First-principles data

Compound	Symmetry	Method	Remark	Result	expt.
Ta2Fe5AlB2	P4/mbm, No. 127	DFT-r2SCAN	-	nearest-neighbour Fe–B distance 2.04 Å; nearest-neighbour Ta–B distance 2.45 Å; nearest-neighbour Fe–Al distance 2.46 Å	-
MnRuRh6	P4/mmm	DFT-r2SCAN	-	rigidity modulus 151 GPa; Young's modulus of elasticity 379 GPa; Poisson's ratio σ 0.25; density 11.7 g cm⁻³; incompressibility K 255 GPa; universal anisotropy index A^U 0.43	-
Tl2AgMnBr6	C2/m, No. 12	r2SCAN+U+rVV10	-	mean Bader atomic volume of thallium 32.1 Å^3; mean Bader atomic volume of silver 17.6 Å^3; mean Bader atomic volume of manganese 11.2 Å^3; mean Bader atomic volume of bromine 32.8 Å^3	-
PrMg12	I4/mmm	DFT-r2SCAN	-	volume 24 Å3/atom	volume = 24.59 Å³/atom (diffraction)
Rb2PbP4O12	I-4	r2SCAN shifted to the HSE06 gap	-	direct absorption edge (α = 1 μm⁻¹) 6.81 eV; calculated absorption onset relative to the band gap 0.23 eV; direct absorption edge (α = 10 μm⁻¹) 6.83 eV; direct absorption coefficient at 589 nm 0.00 per μm; theoretical maximum power conversion efficiency of a 0.5 μm thick solar cell from direct absorption 0.0 %	-
C2H4F2O6Pb2S2	C2/c, No. 15	r2SCAN+rVV10	-	hole effective mass along b 1.8 m_0; hole mass parallel to the c-axis 2.1 m_0	-
antiperovskite Er3InN	-	DFT-r2SCAN	-	reflectivity (450 nm) 47 %; reflectivity (550 nm) 54 %; reflectivity (633 nm) 55 %; reflectivity (650 nm) 55 %	-
Nb2Fe3Pt	P63/mmc, No. 194	DFT-r2SCAN	-	interband contribution to ε_2 at 3 eV 19; interband contribution to ε_2 at 5 eV 9.5	-
LaAuGe	P63mc, No. 186	DFT-r2SCAN	-	spectral width of the hyperbolic regime 0.00 eV; ⟨ε_2^inter⟩ (800–2500 nm) 24	-
Nd2Bi	I4/mmm, No. 139	r2SCAN+rVV10	metallic, and in good metals electrons carry most of the heat	Pugh's ratio B/G 1.78; longitudinal sound velocity 3.43 km/s; shear sound velocity 1.94 km/s; average speed of sound 2.16 km/s; Debye temperature θ_D 203 K; κ_L,min 0.41 W/m-K	-
TaTeCl9	P-1, No. 2	r2SCAN+rVV10	-	E above hull 0.0 meV/atom; energy of cohesion 3.33 eV/atom; density 3.49 g cm⁻³; formation energy per atom including spin-orbit coupling -1.266 eV/atom	-
TiIrGa2	Cmcm, No. 63	DFT-r2SCAN	-	DOS(E_F) (with SOC) 0.43 per eV per atom	-